CsPO2F2 (caesium difluorophosphate) (I41md); r²SCAN+rVV10; mean atomic volume 18.3 Å³/atom [lab value: CsPO2F2 (Pnma): volume 19.26 Å³/atom (diffraction)]
Sr3Ca5Ni (P3m1); r2SCAN; mean atomic volume 43.0 Å³/atom
ZrGeTe (P4/nmm); PBE; mean atomic volume 22.1 Å³/atom [lab value: volume 21.42 Å³/atom (diffraction)]
CuAuIn2Te4 (P-42m); r²SCAN+rVV10; mean atomic volume 31.6 Å³/atom